First-principles data

Q: What does PBEsol give for Ba2N (R-3m) (-1.2% biaxial strain in the (0001) plane)?
A: The atomic volume is 32.6 A^3/atom.
As measured, unstrained Ba2N (R-3m) has a volume of 35.03 Å³/atom (293 K, diffraction).

Q: What does PBEsol give for antifluorite K2Se?
A: The atomic volume is 36.4 A^3/atom.
In the lab, it shows a volume of 37.69 Å³/atom (diffraction).

Task: estimate the LDA result for Li3Au (Fm-3m) (+3% uniaxial strain along [001]).
Answer: atomic volume 14.4 A^3/atom
In the lab, unstrained Li3Au (Fm-3m) shows a volume of 15.64 Å³/atom (diffraction).

Task: estimate the BLYP result for MAX-phase Ti2AlN.
Answer: atomic volume 13.8 A^3/atom

Task: estimate the PBE+D3 result for GaAlN2 (P3m1).
Answer: atomic volume 11.0 A^3/atom

Q: What does LDA give for AlBNAs (No. 160)?
A: The atomic volume is 12.2 A^3/atom.

Q: What does PBE give for KMgBi (P4/nmm)?
A: The atomic volume is 34.4 A^3/atom.

Task: estimate the GFN1-xTB (tight binding) result for zinc-blende InP (F-43m).
Answer: atomic volume 26.7 A^3/atom
When it is measured, the volume is 25.03 Å³/atom (diffraction).

Q: What does PET-OMAD-S (machine-learned potential) give for Sr4SeO3 (Pm-3m)?
A: The atomic volume is 20.8 A^3/atom.

Q: What does rigid-ion Morse (force field) give for B3 ZnO (15 GPa)?
A: The atomic volume is 10.8 A^3/atom.
Experimentally, ZnO (P63mc) at ambient pressure has a volume of 11.80 Å³/atom (diffraction).

Q: What does MACE-MPA-0 (machine-learned potential) give for hcp Zn (under uniaxial strain of +3.6% in the [11-20] direction)?
A: The atomic volume is 15.1 A^3/atom.
In the lab, unstrained Zn (P63/mmc) shows a volume of 15.21 Å³/atom (diffraction).

Task: estimate the r²SCAN result for Pd.
Answer: atomic volume 15.0 A^3/atom
When it is measured, the volume is 14.75 Å³/atom (diffraction).

Q: What does RPBE give for KTiS2 (No. 164)?
A: The atomic volume is 21.8 A^3/atom.

Q: What does PBEsol give for B1 CaS (biaxial ε∥ = -0.8%, (111) plane)?
A: The atomic volume is 22.2 A^3/atom.
Experiment gives unstrained CaS (Fm-3m) a volume of 23.03 Å³/atom (diffraction).

Task: estimate the optB88-vdW result for rock-salt LaS (No. 225).
Answer: atomic volume 25.6 A^3/atom
When it is measured, the volume is 24.24 Å³/atom (diffraction).

Q: What does PBE give for C54 TiSi2 (under uniaxial strain of +1.5% in the [010] direction)?
A: The atomic volume is 14.3 A^3/atom.
Measurements on unstrained TiSi2 (Fddd) find a volume of 14.14 Å³/atom (diffraction).

Q: What does PBEsol give for alpha-Ti (P63/mmc) (-1.6% biaxial strain in the (0001) plane)?
A: The atomic volume is 16.4 A^3/atom.
As measured, unstrained Ti (P63/mmc) has a volume of 17.66 Å³/atom (diffraction).

Q: What does PET-OMAD-S (machine-learned potential) give for rock-salt ZrN (Fm-3m) (+2.4% biaxial strain in the (001) plane)?
A: The atomic volume is 12.2 A^3/atom.
As measured, unstrained ZrN (Fm-3m) has a volume of 11.99 Å³/atom (diffraction).

Task: estimate the PBEsol result for Pt2Si (No. 189).
Answer: atomic volume 14.4 A^3/atom
In the lab, Pt2Si (I4/mmm) shows a volume of 15.49 Å³/atom (diffraction).

Task: estimate the LDA result for KLaS2 (No. 166) (biaxial ε∥ = +4.5%, (0001) plane).
Answer: atomic volume 28.6 A^3/atom
When unstrained KLaS2 (R-3m) is measured, the volume is 28.79 Å³/atom (300 K, diffraction).

Q: What does PBE give for rock-salt AgBr (No. 225) (8 GPa)?
A: The atomic volume is 21.7 A^3/atom.
Experimentally, AgBr (Fm-3m) at ambient pressure has a volume of 24.07 Å³/atom (diffraction).

Task: estimate the LDA result for Ta2NbN3 (No. 187).
Answer: atomic volume 10.4 A^3/atom

Task: estimate the PBEsol result for Ag3Rh (No. 187).
Answer: atomic volume 15.8 A^3/atom

Q: What does PET-OMAD-S (machine-learned potential) give for BeZnS2 (No. 156) (under uniaxial strain of +2% in the [0001] direction)?
A: The atomic volume is 16.9 A^3/atom.